1. Zn2(NH2)F3 (space group Pc): r2SCAN+rVV10 shear modulus 8.2 GPa, Young's modulus 22.1 GPa
2. cubic YbCu4In (space group F-43m): r2SCAN phonon-limited resistivity at 77 K by Ziman's formula in r2SCAN 2.18 μΩ cm, rise of the phonon-limited resistivity with temperature at 300 K in r2SCAN 0.352 % per K, ratio of the highest to the lowest resistivity by direction in r2SCAN 1, phonon-limited resistivity at 300 K along the best direction in r2SCAN 12.08 μΩ cm
3. orthorhombic Rb2CdTiSe4 (space group Fddd): HSE06 calculated least direct gap 3.05 eV
4. CuGa3P2S2 (space group Pmn21): HSE06 calculated band gap 1.6 eV
5. LiMg2Ga3 (space group Cmmm), compare: mixture: BEEF-vdW against the same mixture energy in BEEF-vdW above the mixture of its competing phases 0.0 meV per atom
6. orthorhombic Ca2NiRhN2 (space group Pmmm): PBEsol resistivity at 300 K of a square wire 8 nm wide 6.7 μΩ cm
7. LiGa2 (space group P63/mmc): PBEsol logarithmic mean energy of the phonons that couple 9.3 meV, London penetration depth without defects 37 nm, coherence length without defects 237 nm, spread of the superconducting gap over the Fermi surface 42 %, product of λ and the phonons' mean square energy 177 meV²
8. β2-Na2UF6: r2SCAN+U volume 13 Å³/atom; vs expt.: Na2UF6 (P3): volume = 13.01 Å³/atom (diffraction)
9. rhombohedral TlBiTe2 (space group R-3m): rev-vdW-DF2 calculated least direct gap 0.36 eV
10. tetragonal LiSr2CuH6 (space group I4/m), no spin: r2SCAN+rVV10 volume 11 Å³/atom
11. LiCuO2 (space group P41212): r2SCAN+rVV10 lowest optical vibration at Γ 137 cm⁻¹, highest vibration at Γ, with the longitudinal shift 694 cm⁻¹
12. tetragonal NaLi2As (space group I-4m2): r2SCAN formation energy -0.7 eV/atom
13. stannite Cu2CdSiTe4: r2SCAN formation energy -0.2 eV/atom
14. monoclinic CsBeNbO4 (space group P21): r2SCAN net magnetic moment 0.0 μB/atom
15. Ni3InN (space group Pm-3m): r2SCAN bulk modulus 203 GPa, shear modulus 72 GPa, Young's modulus 194 GPa
16. trigonal Li3YSb2 (space group P-3m1), element: Sb: PBEsol, harmonic lowest optical phonon at Γ (negative if imaginary) by PBEsol 95 cm⁻¹, highest phonon at Γ without the LO shift by PBEsol 403 cm⁻¹, lowest phonon among the waves that double the cell (negative if imaginary) by PBEsol 49 cm⁻¹, most imaginary phonon (negative, or 0 if there is none) by PBEsol 0 cm⁻¹, top of the phonon spectrum by PBEsol 415 cm⁻¹, mean phonon frequency by PBEsol 211 cm⁻¹